Computed values

| crystal | space group | experiment | method | remark | result |
|---|---|---|---|---|---|
| SrSn2Br6 | C2/m | - | r2SCAN | - | hole effective mass in the heaviest direction 11.24 m0; splitting between the top two valence bands at the VBM 0.42 eV; minimum CB to CB+1 separation ΔE<sub>min</sub> around the CBM 0.54 eV; minimum energy spacing between the highest and second-highest valence bands near the band edge 0.00 eV; splitting between the spin-up and spin-down conduction band minima 0.00 eV; absolute VBM offset between spin channels 0.00 eV |
| Al on Al(100), at 320 K and 2 ML/s | - | - | PBE barriers and bonds in kinetic Monte Carlo | - | log₁₀ of the nucleation density in islands/cm² 12.58; exposed seed fraction at a nominal coverage of 1 ML 2.84 % |
| orthorhombic Co<sub>4</sub>W<sub>2</sub>K<sub>3</sub>As<sub>6</sub> (001) | Immm | - | r2SCAN | - | γ<sub>surf</sub> 0.67 J/m^2 |
| Be-doped cubic BN (10^17 cm⁻³) grown at 1100 °C with an anion share of 0.5 | - | - | r2SCAN | - | log10 of the hole concentration in cm⁻³ 16.63; acceptor ionization energy 0.174 eV; chemical-potential supersaturation -0.350 eV |
| cubic Ru<sub>2</sub>Sm (111) | Fd-3m | - | RPBE | on (111), nearest to Ru and Sm | dissociative adsorption barrier of gas-phase N<sub>2</sub> (RPBE) 0.24 eV |
| Na2MgF4 | I4/mmm | - | TASK | - | TASK-calculated energy separation between the lowest direct gap and the fundamental gap 0.16 eV |
| rhombohedral TiCl | R-3m | - | r2SCAN+rVV10 | - | net spin moment 0.00 μB per atom |
| vacancy-ordered double perovskite PdCs<sub>2</sub>Br<sub>6</sub> | - | - | vdW-DF-cx | - | volume per atom 32.5 A^3/atom |
| sulvanite Cu3VS4 | P-43m | volume = 19.59 Å³/atom (diffraction) | r2SCAN+rVV10 | - | volume per atom 19.0 A^3/atom |
| Be-doped (10^19.18 cm⁻³) GaSb alloyed with 43% GaAs and grown at 400 °C with an anion share of 0.65 | - | - | r2SCAN | - | log10 of the hole concentration in cm⁻³ 19.18; log10 of the solubility limit in cm⁻³ 20.18; chemical-potential supersaturation -0.343 eV |
| orthorhombic AlRu<sub>2</sub>Y<sub>2</sub> (110) | Immm | - | RPBE | - | RPBE molecular adsorption energy of N<sub>2</sub> -1.08 eV |
| monoclinic KSiHS (100) | C2/m | - | r2SCAN+rVV10 | - | ionization energy 3.77 eV |